Calculated properties

Task: estimate the r²SCAN result for ordered Sn0.375Ge0.3125Si0.3125 (P3m1) (-1% isotropic strain within the (0001) plane).
Answer: strain energy Es 2.754 meV/atom and average in-plane stress (σxx + σyy)/2 (tensile > 0) -1.577 GPa

Q: What does GGA-PBEsol give for Si2CN4 (Aea2) ((010) in-plane biaxial strain of -4.5%, no out-of-plane cell relaxation)?
A: The conduction-band effective mass is 0.71 m0.

Q: What does SOGGA11 give for W2GaC (R3m)?
A: The mean density of states in a window of roughly ±0.2 eV centred on EF is 0.629 states/eV per atom and the Fermi velocity averaged over the Fermi surface is 4.663 10⁵ m/s.

Task: estimate the HSE result for TiMoFe2As4 (Pm).
Answer: computed Eg 0.00 eV

Task: estimate the PET-MAD-S 1.6+D3(BJ) (machine-learned potential) result for LuHBrI (P-3m1) (remark: without LO-TO splitting).
Answer: top zone-centre optical mode 1068 cm⁻¹

Q: What does HSE give for Au2AgCu2Zn2 (C2/m)?
A: The volume per atom is 15.0 A^3/atom.

Task: estimate the r²SCAN result for Cu2MnGeS4 (I-42m) (+1% biaxial strain in the (001) plane).
Answer: strong-absorption onset (α = 10 μm⁻¹) 1.956 eV, spectral reflectance at 589 nm 28.99 %, n at 589 nm 3.205, k at 589 nm 0.609, n at 193 nm 2.197 and k at 193 nm 1.554

Task: estimate the HSE06+BSE result for pyrochlore Sc2Ge2O7 (using the Sc2Ti2O7 cell parameters).
Answer: binding energy E_bind of the lowest momentum-direct exciton 0.810 eV, lowest optically allowed excitonic transition energy 4.617 eV and index of refraction at 589 nm (excitons included) 2.107
When unstrained Sc2Ge2O7 (C2/m) is measured, the refractive index is 1.847.

Q: What does r²SCAN give for Li2MgCl4 (Cmmm) (remark: doubtful)?
A: The directional harmonic mean hole mass ⟨1/mh*⟩⁻¹ is 1.478 m0.

Task: estimate the GGA-PBEsol result for Co3Pd5 (P2/m) (remark: not the ground state).
Answer: E_f 0.16 eV/atom

Task: estimate the HSE06+D3(BJ) result for C6H15Cl3CuN2O (Pna21).
Answer: computed Eg 3.26 eV

Task: estimate the r2SCAN+D3(BJ) result for C4H5N3O2 (P1) (under 4.5 GPa pressure).
Answer: volume per atom 7.8 A^3/atom
In experiments on C4H5N3O2 (P1) at ambient pressure, the volume is 9.69 Å³/atom (105 K, diffraction).